CuMnO2 [C2/m] was studied in vdW-DF-cx, where its formation energy per atom equals -1.27 eV atom⁻¹.
tetragonal BaO2 was studied in r2SCAN0, where its computed minimum vertical gap between the valence and conduction bands equals 4.74 eV.
Within SCAN, CdI2-type TiCl2 is found to have a μ_spin(Ti) of 1.45 μ_B.
When VMoO5 (P4/n) is measured, the band gap is 1.6 eV (photoacoustic spectroscopy). Within HSE06 hybrid DFT, VMoO5 [P4/n] is found to have a computed minimum vertical gap between the valence and conduction bands of 3.31 eV.